Simulation summary

| crystal | space group | system | method | remark | compression modulus [GPa] | experiment |
|---|---|---|---|---|---|---|
| FeSeO4 | Cmcm, no. 63 | - | MACE-MPA-0 (machine-learned potential) | not the ground state; doubtful: it relaxed to a cell whose proportions differ from the given one's by over 8% | 73 | - |
| YSc2GaN4 | R-3m, no. 166 | ordered R-3m structure with 20% unlike-atom pairs | SevenNet-l3i5 (machine-learned potential) | - | 183 | - |
| ilmenite-type KSbO3 | - | - | CHGNet 0.3.0 (machine-learned potential) | - | 70 | - |
| rock-salt ScN | Fm-3m | - | SevenNet-0 (machine-learned potential) | - | 174 | bulk modulus = 221 GPa (powder, synchrotron XRD in a diamond anvil cell to 53.9 GPa) |
| CrPdOSe | Cm, no. 8 | - | PET-OMat-S (machine-learned potential) | doubtful: it relaxed to a cell whose proportions differ from the given one's by over 8% | 97 | - |
| ZrGeO4 | Cmmm, no. 65 | - | PBE | - | 198 | ZrGeO4 (I41/a): bulk modulus = 238 GPa |
| LuSiGeNbO8 | I-4m2, no. 119 | - | SevenNet-l3i5 (machine-learned potential) | - | 205 | - |
| InAl2P3 | P3m1, no. 156 | in the unit cell of InAl2As3 | PBE | - | 42 | - |
| InGaAlP3 | P3m1, no. 156 | - | GFN1-xTB (tight binding) | - | 70 | - |
| CoIr2Si6 | Immm, no. 71 | - | PET-OMat-S (machine-learned potential) | - | 162 | - |
| SnGeSi2O8 | C2/m, no. 12 | - | rigid-ion Morse (force field) | - | 279 | - |
| CuAu-ordered GaP0.5As0.5 | - | - | GFN1-xTB (tight binding) | - | 63 | - |
| skutterudite RhSb3 | - | - | PBEsol | - | 100 | bulk modulus = 95 GPa (skutterudite, powder, 298 K, Birch fit below 10 GPa, B0' fixed at 6, high-pressure XRD) |
| NaNi4Sb12 | Im-3, no. 204 | - | PET-OMat-S (machine-learned potential) | - | 75 | - |
| AuOH | Fddd, no. 70 | - | PBE | - | 104 | - |
| TaRu3 | Pm-3m, no. 221 | - | MACE-MPA-0 (machine-learned potential) | - | 259 | - |
| RhAl3 | Pm-3m, no. 221 | - | MACE-MPA-0 (machine-learned potential) | - | 147 | - |
| ScBi2GaO6 | R-3, no. 148 | - | PBEsol | - | 115 | - |
| NbCo3 | Pm-3m, no. 221 | in the unit cell of NbZn3 | MACE-MPA-0 (machine-learned potential) | - | 45 | - |
| AgAl3 | Pm-3m, no. 221 | in the unit cell of CuAl3 | PBEsol | - | 145 | - |
| HfGe | Fm-3m, no. 225 | - | PBE | - | 115 | - |
| Na6SbBi | P-6m2 | - | PET-MAD-S 1.6 (machine-learned potential) | - | 20 | - |
| Sb2Se2Te | R-3m, no. 166 | - | rVV10 | - | 38 | - |
| AgSe | F-43m, no. 216 | - | PET-MAD-S 1.6 (machine-learned potential) | - | 59 | - |